Computed values

| formula | space group | case | method | result | measured |
|---|---|---|---|---|---|
| orthorhombic Al<sub>2</sub>ScYN<sub>4</sub> | Pmm2 | - | GGA-PBEsol | lattice constant a 3.058 Å; lattice constant b 4.542 Å; lattice constant c 6.141 Å; density 4.747 g/cm³; mean distance to the nearest neighbour 2.099 Å; shortest distance from N to its first shell of neighbours 2.020 Å | - |
| monoclinic scandium tantalate | C2/m | - | GGA-PBEsol | lattice constant a 12.88 Å; lattice constant b 3.901 Å; lattice constant c 6.816 Å; density 5.885 g/cm³; mean distance to the nearest neighbour 1.937 Å; β of the conventional cell 107.2 ° | - |
| trigonal SnGeSi | P3m1 | uniaxial strain ∥ [11-20]: -1% | r²SCAN | lattice constant a 4.172 Å; lattice constant c 10.26 Å; density 4.744 g/cm³; mean distance to the nearest neighbour 2.510 Å; shortest distance from Ge to its first shell of neighbours 2.409 Å; longest distance from Ge to its first shell of neighbours 2.636 Å | - |
| PbTiO2S | Pmm2 | at 3 GPa | GGA-PBEsol | lattice constant a 3.810 Å; lattice constant b 4.819 Å; density 7.008 g/cm³; mean distance to the nearest neighbour 2.122 Å; shortest distance from Ti to its first shell of neighbours 1.763 Å; longest distance from Ti to its first shell of neighbours 1.929 Å | - |
| CaGeV2O8 | C2/c | - | PBE+U | lattice constant a 16.10 Å; lattice constant b 5.636 Å; lattice constant c 8.540 Å; β of the conventional cell 121.9 ° | - |
| monoclinic Co<sub>2</sub>IrTiSi<sub>4</sub> | Pm | - | GGA-PBEsol | lattice constant a 5.128 Å; lattice constant b 3.686 Å; lattice constant c 5.692 Å; density 7.892 g/cm³; mean distance to the nearest neighbour 2.402 Å; β of the conventional cell 113.1 ° | - |
| HfTaNbN3 | P21/m | -0.8% uniaxial strain along [100] | GGA-PBEsol | lattice constant a 5.466 Å; lattice constant b 3.097 Å; lattice constant c 7.646 Å; density 12.69 g/cm³; mean distance to the nearest neighbour 2.171 Å; shortest distance from Ta to its first shell of neighbours 2.131 Å | - |
| monoclinic WAs<sub>2</sub>O<sub>7</sub> | P2<sub>1</sub>/c | - | LDA | lattice constant a 7.148 Å; lattice constant b 7.360 Å; lattice constant c 10.41 Å; density 5.444 g/cm³; mean distance to the nearest neighbour 1.741 Å; β of the conventional cell 97.04 ° | - |
| CdZnTe2 | P3m1 | at 1.5 GPa | GGA-PBEsol | lattice constant a 4.361 Å; lattice constant c 7.239 Å; density 6.030 g/cm³; mean distance to the nearest neighbour 2.647 Å | - |
| ZrVC2 | R-3m | - | GGA-PBEsol | lattice constant a 3.116 Å; lattice constant c 15.21 Å; density 6.473 g/cm³; mean distance to the nearest neighbour 2.166 Å | - |
| rhombohedral ScKSTe | R3m | uniaxial strain ∥ [11-20]: -0.75% | GGA-PBE | lattice constant a 4.053 Å; lattice constant c 23.48 Å; density 3.652 g/cm³; mean distance to the nearest neighbour 2.864 Å; shortest distance from S to its first shell of neighbours 2.662 Å; longest distance from S to its first shell of neighbours 2.676 Å | - |
| Ni2In-type dicobalt germanide | - | under an applied pressure of 20 GPa | r²SCAN | lattice constant a 3.869 Å; lattice constant c 4.800 Å; density 10.16 g/cm³; mean distance to the nearest neighbour 2.289 Å; shortest distance from Ge to its first shell of neighbours 2.234 Å; longest distance from Ge to its first shell of neighbours 2.536 Å | Co2Ge (P63/mmc) at ambient pressure: a = 3.914, c = 5.004 Å (X-ray diffraction); Co2Ge (hexagonal, P63/mmc) at ambient pressure: density 8.91 g/cm³ |
| BaPbAl4Te8 | P422 | +3% biaxial strain in the (001) plane | GGA-PBE | lattice constant a 8.719 Å; lattice constant c 6.665 Å; density 4.829 g/cm³; mean distance to the nearest neighbour 2.794 Å; shortest distance from Al to its first shell of neighbours 2.649 Å; longest distance from Al to its first shell of neighbours 2.672 Å | - |
| orthorhombic SnTiCaSrO<sub>6</sub> | Pmmm | under an applied pressure of 10 GPa | GGA-PBEsol | lattice constant a 3.897 Å; lattice constant b 5.487 Å; lattice constant c 5.503 Å; density 5.508 g/cm³; mean distance to the nearest neighbour 2.082 Å; shortest distance from Sr to its first shell of neighbours 2.743 Å | - |
| monoclinic NiCo<sub>6</sub>Fe<sub>7</sub> | P2/m | +1% (001) biaxial strain | GGA-PBE | lattice constant a 6.406 Å; lattice constant b 2.898 Å; lattice constant c 8.862 Å; density 8.182 g/cm³; mean distance to the nearest neighbour 2.460 Å; shortest distance from Co to its first shell of neighbours 2.456 Å | - |
| tetragonal ordered Zn<sub>0.5</sub>Hg<sub>0.5</sub>La<sub>2</sub>Se<sub>4</sub> | I-4 | +1% (001) biaxial strain | GGA-PBE | lattice constant a 10.09 Å; lattice constant c 8.993 Å; density 5.270 g/cm³; mean distance to the nearest neighbour 2.742 Å; shortest distance from Hg to its first shell of neighbours 2.734 Å; longest distance from Hg to its first shell of neighbours 2.734 Å | - |
| monoclinic CoSb2 | P21/c | - | GGA-PBEsol | lattice constant a 6.438 Å; lattice constant b 6.322 Å; lattice constant c 6.478 Å; density 8.564 g/cm³; mean distance to the nearest neighbour 2.501 Å; β of the conventional cell 117.2 ° | a = 6.508, b = 6.388, c = 6.543 Å (powder, on the paper's own axes), density 8.34 g/cm³ (300 K) |
| tetragonal Sn<sub>3</sub>MgO<sub>4</sub> | P4mm | under an applied pressure of 2 GPa | PBE+D3(BJ) | lattice constant a 3.853 Å; lattice constant c 8.730 Å; density 5.694 g/cm³; mean distance to the nearest neighbour 2.137 Å; shortest distance from Mg to its first shell of neighbours 1.975 Å; longest distance from Mg to its first shell of neighbours 1.975 Å | - |
| CuNiRh4S8 | F-43m | - | GGA-PBE | lattice constant a 9.797 Å; density 5.582 g/cm³; mean distance to the nearest neighbour 2.282 Å | - |
| rhombohedral Al<sub>3</sub>Co<sub>14</sub>Eu<sub>2</sub> | R-3m | - | PBE+U | lattice constant a 8.445 Å; lattice constant c 12.41 Å | - |
| trigonal SnNb<sub>2</sub>O<sub>6</sub> | P-3m1 | - | r²SCAN | lattice constant a 3.623 Å; lattice constant c 9.058 Å; density 6.460 g/cm³; mean distance to the nearest neighbour 2.062 Å; shortest distance from Sn to its first shell of neighbours 2.412 Å; longest distance from Sn to its first shell of neighbours 2.412 Å | - |
| rhombohedral Mn<sub>3</sub>RuTe<sub>8</sub> | R-3 | - | GGA-PBEsol | lattice constant a 8.960 Å; lattice constant c 10.98 Å; density 8.393 g/cm³; mean distance to the nearest neighbour 2.604 Å | - |
| Sr2HfSnO6 | Fm-3m | - | GGA-PBE | lattice constant a 8.253 Å; density 6.718 g/cm³; mean distance to the nearest neighbour 2.232 Å; shortest distance from Sn to its first shell of neighbours 2.059 Å; longest distance from Sn to its first shell of neighbours 2.059 Å | - |
| tetragonal TiMnCu<sub>2</sub>Te<sub>4</sub> | I-42m | under an applied pressure of 4 GPa | GGA-PBEsol | lattice constant a 5.870 Å; lattice constant c 11.78 Å; density 6.055 g/cm³; mean distance to the nearest neighbour 2.522 Å; mean distance from the Ti site to its 4 nearest neighbours 2.590 Å | - |
| trigonal ordered In<sub>0.5</sub>Ga<sub>0.5</sub>Sb | P3m1 | uniaxial strain ∥ [11-20]: -3% | GGA-PBEsol | lattice constant a 4.455 Å; lattice constant c 7.388 Å; density 5.715 g/cm³; mean distance to the nearest neighbour 2.685 Å; shortest distance from Sb to its first shell of neighbours 2.653 Å; longest distance from Sb to its first shell of neighbours 2.818 Å | - |
| cubic Au<sub>5</sub>Ca | F-43m | -1% (111) biaxial strain | GGA-PBEsol | lattice constant a 7.693 Å; density 14.96 g/cm³; mean distance to the nearest neighbour 2.860 Å; shortest distance from Au to its first shell of neighbours 2.696 Å; longest distance from Au to its first shell of neighbours 3.372 Å; strain normal to the (111) plane 0.921 % | unstrained Au5Ca (F-43m): a = 7.747 Å (powder) |
| YSeH | P-6m2 | +0.5% biaxial strain in the (0001) plane | GGA-PBE | lattice constant a 3.863 Å; lattice constant c 3.909 Å; density 5.551 g/cm³; mean distance to the nearest neighbour 2.475 Å; shortest distance from Y to its first shell of neighbours 2.230 Å; longest distance from Y to its first shell of neighbours 2.230 Å | unstrained YSeH (P-6m2): a = 3.833 Å |
| monoclinic NbTiN<sub>2</sub> | C2/m | -2% (001) biaxial strain | GGA-PBEsol | lattice constant a 12.97 Å; lattice constant b 2.963 Å; lattice constant c 6.187 Å; density 7.232 g/cm³; mean distance to the nearest neighbour 2.089 Å; shortest distance from Ti to its first shell of neighbours 2.057 Å | - |
| W3S5Te | - | sheet | GGA-PBEsol | lattice constant a 3.203 Å; lattice constant b 16.54 Å; mean distance to the nearest neighbour 2.429 Å; height between the outermost atoms 3.556 Å; shortest distance from W to its first shell of neighbours 2.388 Å; longest distance from W to its first shell of neighbours 2.705 Å | - |
| cubic Co<sub>8</sub>Zr<sub>6</sub>Be<sub>15</sub> | Fm-3m | - | GGA-PBE | lattice constant a 10.99 Å | a = 11.1 Å (G phase, Mg6Cu16Si7 type) |
| vacancy-ordered double perovskite cesium tin(IV) chloride | - | under an applied pressure of 1 GPa | r²SCAN | lattice constant a 10.25 Å; density 3.686 g/cm³; mean distance to the nearest neighbour 2.710 Å; shortest distance from Sn to its first shell of neighbours 2.449 Å; longest distance from Sn to its first shell of neighbours 2.449 Å; change in volume -6.581 % | Cs2SnCl6 (cubic, Fm-3m) at ambient pressure: a = 10.381 Å |
| cubic InCuPdCo | F-43m | under an applied pressure of 4 GPa | GGA-PBEsol | lattice constant a 6.051 Å; density 10.30 g/cm³; mean distance to the nearest neighbour 2.620 Å; mean distance from the Cu site to its 8 nearest neighbours 2.620 Å | - |